DFT results

| Crystal | Symmetry | Method | V/N [A^3/atom] | expt. |
|---|---|---|---|---|
| tetragonal BaSe3 | P-42_1m, tetragonal | PET-OMAD-S (machine-learned potential) | 27 | volume = 28.15 Å³/atom (diffraction) |